DFT results

Ge1 O4 Ti1(010) (Cmmm), t_film = 13.0 Å / rigid-ion Morse (force field) / surface energy: 1.71 J/m2
scandium aluminum nitride (Sc3AlN4) (P4/mmm), neutral Sc vacancy defect (Vac_{Sc}) (site 2 of 2), 32 atoms/cell / PBEsol / mean outward shift of the defect site's first shell of neighbours: 0.123 Å / largest shift of a host atom: 0.179 Å
zirconium nitride (ZrN), (10-10) thin film, with a thickness of about 8 Å / LDA / density of states within about 0.2 eV of the Fermi level: 0.393 states/eV per atom
indium gallium oxide (InGaO3) (R32), Zr incorporated on the In sublattice (Zr_{In}), sublattice concentration 1/8 / PBE / lattice constant a: 5.361 Å / lattice constant c: 14.20 Å / mean distance from the doped site to its 6 nearest neighbours: 2.136 Å / change in volume per atom: 1.192 %
lanthanum copper germanide (LaCu2Ge2) (I4/mmm), neutral Ge vacancy defect (Vac_{Ge}), 25 atoms/cell / r2SCAN / density of states within about 0.4 eV of the Fermi level: 0.327 states/eV per atom
hafnium tin zirconium sulfide (HfSnZr2S8) (P2/m) / PBE+D3(BJ) / volume: 22.1 Å³/atom
GaAl4N5 (R3m), O substituting for N (site 2 of 5), 20% O / PBE (remark: doubtful) / net spin moment of the cell: 0.218 μB / largest spin moment on one atom: 0.021 μB
yttrium indium aluminum nitride (YInAlN3) (P3m1), Si incorporated on the N sublattice (Si_{N}) (next to 3 Al and 3 Y), sublattice concentration 1/12 / PBE / lattice constant a: 3.415 Å / lattice constant c: 7.945 Å / mean distance from the doped site to its 6 nearest neighbours: 2.634 Å / change in volume per atom: 10.63 %
Sc-Au-Ga compound ScAuGa (P63mc), (11-20)-oriented surface, t_film = 4.4 Å / r2SCAN / work function: 4.24 eV
Al1 As1 Ga3 P3 (R3m), neutral Ga vacancy defect (Vac_{Ga}) (site 3 of 3), 32-atom simulation cell, with respect to the elemental phases / PET-OMat-S (machine-learned potential) / formation energy: 4.07 eV
In1 Sb3 Se2 Te4 (P1), P incorporated on the Se sublattice (P_{Se}) (next to 1 In and 2 Sb), sublattice concentration 1/6 / PBE+D3(BJ) / lattice constant a: 4.150 Å / lattice constant b: 7.237 Å / lattice constant c: 9.998 Å / mean distance from the doped site to its 3 nearest neighbours: 2.630 Å / change in volume per atom: -1.494 %
magnesium zinc oxide (Mg3Zn2O5) (Immm), (010)-oriented surface, t_film = 4.2 Å / HSE06@PBE / computed band gap: 4.04 eV
YGa2N3 (P3m1), Mn substituting for Ga (site 2 of 2), 1 in 8 / r2SCAN+rVV10 / substitution energy: 0.88 eV
Ti2NbAl9 (C2/m), Hg substituting for Al (site 1 of 4), 1 in 18 / PET-OMat-S (machine-learned potential) / substitution energy: 1.38 eV
niobium tungsten silicide (NbWSi4) (C2/m) / MACE-MPA-0 (machine-learned potential) / volume: 14.0 Å³/atom
SrAlSnH (P3m1), P substituting for Sn, 1 in 9 / PET-OMat-S (machine-learned potential) / substitution energy: -0.56 eV
In4SnPb3 (I-42m) / optB88-vdW / density of states within about 0.4 eV of the Fermi level: 0.553 states/eV per atom
Ba1 Br1 N1 Sr1 (R3m), C incorporated on the N sublattice (C_{N}), sublattice concentration 1/7 / MACE-MPA-0 (machine-learned potential) / substitution energy: 2.78 eV
zircon-type ThSiO4 / r2SCAN / bulk modulus: 177 GPa
TlAlPAs (P3m1) / PBEsol / lattice constant a: 4.099 Å / lattice constant c: 6.811 Å / density: 5.650 g/cm³ / mean distance to the nearest neighbour: 2.491 Å / shortest distance between two atoms: 2.457 Å
manganese cobalt phosphide (MnCoP) (Pnma), (010)-oriented surface, t_film = 5.1 Å / PBEsol / net magnetic moment: 1.00 μB/atom
Mg-Ag compound MgAg2 (Immm), Li incorporated on the Mg sublattice (Li_{Mg}), sublattice concentration 1/9 / r2SCAN / density of states within about 0.4 eV of the Fermi level: 0.250 states/eV per atom
tantalum antimonide (Ta3Sb) (Pm-3n) / SevenNet-0 (machine-learned potential) / volume: 18.6 Å³/atom; vs experiment: volume 18.24 Å³/atom (diffraction)
Ge3 S1 Se1 Te1 (P3m1) / r2SCAN / volume: 24.2 Å³/atom